DFT results

| compound | symmetry | system | experimental value | method | remark | result |
|---|---|---|---|---|---|---|
| Ag3In3SnSb | Pmm2 | +2.4% uniaxial strain along [010], other dimensions held | - | r2SCAN meta-GGA | - | mean density of states in a window of roughly ±0.2 eV centred on E_F 0.359 states/eV per atom |
| NiZnO2 | P-4m2 | - | - | DFT (PBE) | not the ground state | mean density of states in a window of roughly ±0.4 eV centred on E_F 0.673 states/eV per atom; max. atomic spin moment m_s 1.269 μB |
| hcp Rh | - | uniaxial strain ε = -1% along [0001] | - | DFT (PBE) | - | mean density of states in a window of roughly ±0.2 eV centred on E_F 1.737 states/eV per atom; uniaxial stress (tension positive) -3.172 GPa |
| VLaO₃ | Imma | - | - | DFT (PBEsol) | - | ΔE_f -3.0 eV atom⁻¹ |
| CaCNBi | R3m | - | - | DFT (PBEsol) | - | volume 23 Å³ per atom |
| Ba2BiSbO6 | R-3 | - | volume = 15.66 Å³/atom (diffraction) | DFT (PBEsol) | - | volume 16 Å³ per atom |
| VHfN₂ | P4/mmm | - | - | DFT-LDA | doubtful | net magnetization 0.1 μ_B/atom |
| SbIn | C2/m | - | SbIn (zinc blende, F-43m): highest zone-centre phonon = 180 cm⁻¹ (Raman spectroscopy) | DFT (PBEsol) | without LO-TO splitting | maximum zone-center phonon frequency (no LO-TO splitting) 96 cm⁻¹ |
| SnHfSSe₃ | P3m1 | biaxial ε_∥ = -3%, (0001) plane | - | PET-OMAD-S+D3(BJ) (machine-learned potential) | - | E_strain 18.76 meV atom⁻¹; mean biaxial stress (tension positive) -4.564 GPa |
| beta-Ge₃N₄ | - | - | Ge3N4 (γ, spinel, Fd-3m): shear modulus = 141 GPa (nanoindentation) | r2SCAN meta-GGA | - | modulus of rigidity (Hill average) 88.08 GPa; Young's modulus (Voigt–Reuss–Hill average) 230.3 GPa; single-crystal elastic constant C11 319.5 GPa; single-crystal elastic constant C12 164.3 GPa; single-crystal elastic constant C13 97.45 GPa |
| Zn₅Hg₃S₈ | Pm | - | - | PET-OMAD-S (machine-learned potential) | without LO-TO splitting | maximum zone-center phonon frequency (no LO-TO splitting) 330 cm⁻¹ |
| HgAlGaS4 | P2 | +3% shear strain between [010] and [100] | - | DFT (PBEsol) | - | E_strain 2.045 meV atom⁻¹; shearing stress 0.985 GPa |
| Zn₄Te₂SSe | Amm2 | pressurized to 2 GPa | - | DFT (PBEsol) | - | maximum first-shell bond length around tellurium 2.583 angstrom; volumetric change -3.063 % |
| VLaLiAs₂ | Pmmm | - | - | PET-OMat-S (machine-learned potential) | - | ΔE_f -0.7 eV atom⁻¹ |
| HfGeZr₂O₈ | P1 | uniaxial strain ε = +0.75% along [100] | - | DFT (PBE) | - | cell parameter a 5.112 angstrom; cell parameter along the b axis 5.105 angstrom; length of lattice vector c 5.389 angstrom; ρ 6.705 g/cm^3; average nearest-neighbor distance 1.965 angstrom; distance from germanium to the closest atom in its first coordination shell 1.831 angstrom |
| HfCl4 | P2/c | +1% uniaxial strain along [001] | HfCl4 (P2/c): a = 6.327, b = 7.377, c = 6.2 Å (diffraction, on the paper's own axes); unstrained HfCl4 (P2/c): density = 3.9 g/cm³ | PBE+D3(BJ) | - | cell parameter a 6.309 angstrom; cell parameter along the b axis 7.304 angstrom; length of lattice vector c 6.238 angstrom; ρ 3.924 g/cm^3; average nearest-neighbor distance 2.386 angstrom; distance from chlorine to the closest atom in its first coordination shell 2.317 angstrom |